Hf-In compound Hf<sub>5</sub>In<sub>2</sub> (#2), substitutional Ga impurity at the In site (Ga<sub>In</sub>), substitution level 1/8 by SG4 (remark: doubtful: it includes the strain energy of another functional's geometry) => energy of substitution -0.22 eV
Ca2Zn6Si3 (P31m), neutral Zn-on-Ca antisite, 33-atom cell by LDA (remark: doubtful: the cell's symmetry or starting geometry may have kept it from a lower structure) => mean density of states in a window of roughly ±0.4 eV centred on E<sub>F</sub> 0.266 states/eV per atom
Ag4CuIn3 (P3m1), neutral In vacancy (site 2 of 3), 32-atom cell, from the pure elements by r2SCAN+D3(BJ)-ATM (remark: doubtful: it includes the strain energy of another functional's geometry) => formation energy 0.45 eV
YRuSb<sub>2</sub> (yttrium ruthenium antimonide) (#129) by HSE06 (remark: doubtful: it includes the strain energy of another functional's geometry) => ΔH<sub>f</sub> -0.81 eV per atom
ordered In<sub>0.5</sub>Ga<sub>0.5</sub>P<sub>0.75</sub>As<sub>0.25</sub> (#38) by rVV10 => calculated largest energy gap near the Fermi level 0.414 eV, calculated electronic gap between occupied and empty levels 0.414 eV
ordered InSe<sub>0.5</sub>S<sub>0.5</sub> (#156) by HSE06+D3 => calculated largest energy gap near the Fermi level 1.441 eV, calculated electronic gap between occupied and empty levels 1.441 eV
Nb-Mo compound NbMo (#221), (110) facet, 9.0 Å thick layer by WC => work function φ 4.12 eV
CsMo<sub>3</sub>S<sub>3</sub> (cesium molybdenum sulfide) (#176), (0001) facet, 4.4 Å thick layer by PBEsol => calculated direct band gap 0.230 eV
MgZn<sub>2</sub>SSe<sub>2</sub> (#8), substitutional I impurity at the Se site (I<sub>Se</sub>) (site 3 of 4), substitution level 1/8 by HSE06 => calculated largest energy gap near the Fermi level 2.709 eV, calculated electronic gap between occupied and empty levels 0.000 eV
titanium digermanide (#11) by SG4 => atomic volume 15.6 A^3/atom; vs experimental value: TiGe2 (Fddd): volume = 15.97 Å³/atom (diffraction)
BaTeS<sub>3</sub> (001) (#62), 5.5 Å thick layer by r2SCAN => E<sub>vac</sub> − E<sub>CBM</sub> 2.65 eV
Cd<sub>25</sub>Fe<sub>2</sub>S<sub>27</sub> (cadmium iron sulfide) (#160), widely separated impurity pair by r2SCAN (remark: doubtful: the moment doesn't fit the electron count, so bands are partly filled on this k-mesh) => total spin magnetic moment of the cell 8.746 Bohr magnetons, maximum spin magnetic moment on a single atom 3.652 Bohr magnetons
TaSn<sub>3</sub>S<sub>2</sub>Se<sub>6</sub> (#156), neutral Se vacancy (V<sub>Se</sub>) (site 1 of 6), 48-atom host supercell by r2SCAN (remark: doubtful: the average over energy may be far from the value at the Fermi level itself, and can even change the other way) => mean density of states in a window of roughly ±0.4 eV centred on E<sub>F</sub> 0.144 states/eV per atom
Zr-Al-Pb compound Zr<sub>5</sub>AlPb<sub>2</sub> (#140) by LDA => mean density of states in a window of roughly ±0.4 eV centred on E<sub>F</sub> 0.997 states/eV per atom
BiSb3Se8 (P1) by rev-vdW-DF2 => ΔE<sub>mix</sub> vs. C2/m SbSe<sub>2</sub> and C2/m BiSe<sub>2</sub> 0.674 meV atom⁻¹
Cs2YbBr4 (I4/mmm) by PET-OMat-S (machine-learned potential) => elastic stiffness coefficient c<sub>44</sub> 2.80 GPa, highest zone-center phonon frequency of the computed cell 166.9 cm⁻¹, Poisson's ratio (Voigt–Reuss–Hill average) 0.369, polycrystalline longitudinal elastic wave velocity v<sub>l</sub> 2.054 km s⁻¹, transverse elastic wave velocity in the polycrystal 0.936 km s⁻¹, elastic Debye temperature θ<sub>D</sub> 91.07 K
Sc-Pd compound Sc<sub>3</sub>Pd<sub>2</sub> (#127), (100) facet, 3.6 Å thick layer by r2SCAN => work function φ 3.51 eV
Ta-Co compound Ta<sub>5</sub>Co (#10) by PBEsol (remark: doubtful: it relaxed to a cell whose proportions differ from the given one's by over 8%) => atomic volume 16.4 A^3/atom
CsNaPH (11-20) (#156), 20.3 Å thick layer by PBEsol => γ<sub>surf</sub> 0.35 J/m^2
V-Pd compound V<sub>2</sub>Pd<sub>3</sub> (#139), substitutional Pt impurity at the Pd site (Pt<sub>Pd</sub>) (next to 4 Pd and 8 V), substitution level 1/15 by AM05 (remark: doubtful: it includes the strain energy of another functional's geometry) => energy of substitution -0.78 eV
RhPtSi (F-43m), Fe substituting for Pt, 1 in 8 by LDA (remark: doubtful) => energy of substitution 1.73 eV
HfGe<sub>3</sub>O<sub>8</sub> (#12), neutral interstitial H atom (H<sub>i</sub>), 36-atom host supercell by revTPSS => calculated largest energy gap near the Fermi level 2.378 eV, calculated electronic gap between occupied and empty levels 0.000 eV
Ca-Cu-In compound CaCu<sub>4</sub>In (#216), neutral Ca-on-In antisite defect (Ca<sub>In</sub>), 24-atom host supercell by LDA => mean density of states in a window of roughly ±0.4 eV centred on E<sub>F</sub> 0.379 states/eV per atom
Cd2ZnSeTe2 (I-4m2) by PET-MAD-S 1.6 (machine-learned potential) => atomic volume 30.8 A^3/atom
Rb<sub>4</sub>IrO<sub>4</sub> (rubidium iridium oxide) (#87), (100) facet, 4.1 Å thick layer by HSE06 (remark: not the ground state) => E<sub>vac</sub> − E<sub>CBM</sub> 1.19 eV
Nb8Fe (Fmmm) by HSE06 (remark: doubtful: it includes the strain energy of another functional's geometry) => ΔH<sub>f</sub> 0.15 eV per atom
Ta-Pd-Ga compound TaPd<sub>9</sub>Ga<sub>2</sub> (#123), neutral Pd vacancy (V<sub>Pd</sub>) (site 4 of 4), 48-atom host supercell by rev-vdW-DF2 (remark: doubtful: the cells may differ in a second way, such as a distortion that only some of them made, so their differences needn't come from the stated change) => mean density of states in a window of roughly ±0.4 eV centred on E<sub>F</sub> 0.425 states/eV per atom
chalcopyrite silver aluminum selenide by PBEsol => compression modulus 62 GPa
Cs2PdS2 (Immm), (010) surface, 14.7 Å film by HSE12s => calculated E<sub>gap</sub> 1.90 eV
Heusler YAg<sub>2</sub>In (110), 7.3 Å thick layer by PBEsol => mean density of states in a window of roughly ±0.2 eV centred on E<sub>F</sub> 0.633 states/eV per atom
MnNi<sub>4</sub>Ge (manganese nickel germanide) (#12), (100) facet, 3.7 Å thick layer by HSEsol => spin polarisation of the electronic states near the Fermi level -19.99 %, maximum spin magnetic moment on a single atom 3.935 Bohr magnetons
Nb<sub>2</sub>IrS<sub>6</sub> (niobium iridium sulfide) (#12), sheet, 1 ML by PET-OMat-S (machine-learned potential) (remark: doubtful: it includes the strain energy of another functional's geometry) => ΔH<sub>f</sub> -0.77 eV per atom